First-principles data

EAM (force field) gives Au4Fe3Ni (space group P2/m) a VRH shear modulus G of 39.28 GPa, a Young's modulus E in the Hill approximation of 108.4 GPa and a highest Γ-point phonon frequency of the simulation cell of 209.1 cm⁻¹.
DFT-r2SCAN gives Al2Ga5InP6Sb2 (space group Fmm2) a volume per atom of 22.9 Å^3/atom.
DFT-r2SCAN predicts that GeMnPd(10-10) (space group P-62m) (16.3-Å-thick slab) has a near-Fermi-level density of states (DOS, window half-width ≈ 0.2 eV) of 0.355 states/eV per atom, a spin polarization near the Fermi level of -13.18 % and a highest spin moment of any atom of 3.938 μ_B.
DFT (LDA) gives a sheet of HfSe4Sn (space group P2/m) (1 monolayer) (remark: doubtful) a WF of 6.04 eV.
DFT-r2SCAN predicts that a substitutional indium impurity at the silicon site (In_{Si}) (next to 1 Co and 3 Ni) in Co2NiSi6 (space group P-3m1) (sublattice concentration 1/24) has a substitution energy of 1.55 eV.
HSE03 gives hafnia(100) (space group P4_2/nmc) (3.6-Å-thick slab) a calculated E_g of 5.21 eV. In experiments on bulk HfO2 (phase not stated), the band gap is 5.8 eV (approximate value).
WC gives B2CoNi3(110) (space group Fmm2) (5.4-Å-thick slab) a near-Fermi-level density of states (DOS, window half-width ≈ 0.2 eV) of 0.929 states/eV per atom, a spin polarization near the Fermi level of -26.75 % and a highest spin moment of any atom of 0.876 μ_B.
PBE+D4 predicts that a sheet of indium monoselenide (space group R3m) (1 monolayer) has an electron affinity (EA) of 4.46 eV. As measured, InSe (layered, R3m) has an electron affinity of 4.45 eV (few layers).